Computed values

HSE06 gives Pd₃As₂Se₄ (C2/c) a computed minimum direct energy gap of 1.11 eV.
When BAs (F-43m) is measured, the band gap is 1.8 eV (approximate value). HSE06 gives w-BAs a computed electronic band gap of 1.78 eV.
Boltzmann equation in PET-MAD, on a structure that the potential relaxed and DFT didn't predicts that IrPTe (Pmn2₁) (temperature: 300) has an off-diagonal fraction κ_OD/κ_L at room temperature (phonon Boltzmann transport, MLFF) of 0.04 %, a fractional four-phonon scattering rate Γ_4/Γ_tot of heat-carrying phonons at room temperature from the Boltzmann transport equation (BTE) using an ML interatomic potential of 3.9 %, a phonon mean-free-path at a normalised accumulated thermal conductivity of 0.5 at room temperature (Peierls–Boltzmann equation, ML interatomic potential) of 134.6 nm, a MLIP lattice thermal conductivity in the a direction at room temperature from the phonon BTE of 45.51 W/mK, a MLIP-based phonon thermal conductivity in the b direction at room temperature from Boltzmann transport theory of 30.78 W/mK and a lattice contribution to the c-axis thermal conductivity at room temperature from Boltzmann transport theory with a machine learning potential (MLP) of 37.82 W/mK.
r2SCAN gives α-Ta₂C (P-3m1) a shear modulus μ of 149 GPa and a Young's modulus (Y) of 378 GPa.
r2SCAN+rVV10 with the gap of HSE06, with independent particles predicts that CuAsS2 (Pnma) has a highest principal refractive index n_max (1550 nm) of 3.64.
r2SCAN gives a (102)-oriented surface of YBC₅ (Amm2) a specific surface energy of 1.42 J/m².
r2SCAN+rVV10 gives Sc₃Te₄ (R3m) a magnetization M of 0.00 Bohr magnetons per atom.
Ziman's formula (on r2SCAN's electron-phonon coupling, with PBEsol's spin-orbit correction) predicts that CuGeAsTe (R3m) has a relative increase in electron-phonon resistivity with temperature at room temperature in r²SCAN (spin-orbit correction included, if any) of 0.356 % per K.
PBEsol gives the (01-12) surface of LiVO3 (R3c) a specific surface energy of 0.70 J/m².
r2SCAN gives NaMgPb (P4/nmm) a ΔR between polarizations at 300 nm of 6 points.
HSE06 gives calcite-type AlBO₃ (R-3c) a computed minimum direct energy gap of 8.06 eV.
In experiments on TlInS2 (monoclinic layered, C2/c), the smallest direct gap is 2.28 eV (300 K, optical measurements). HSE06 predicts that TlInS₂ (R-3m) has a computed minimum direct energy gap of 1.86 eV.
strained cells' levels (r2SCAN, without spin-orbit coupling) predicts that CuAgAsP₃ (P2₁/c) (temperature: 600, bands: hse06, carriers: holes, doping: 19) has a hole deformation potential Ξ_h of 2.2 eV.
rev-vdW-DF2 gives Ag₄Br (Cmcm) a magnetization M of 0.00 Bohr magnetons per atom.
HSE06 predicts that MgAl₂SiF₁₂ (R-3) has a computed electronic band gap of 9.31 eV.
Experiment gives CuInS2 (I-42d) a volume of 21.20 Å³/atom (diffraction). r2SCAN gives CuInS₂ (P3m1) a V/N of 19.3 Å3/atom.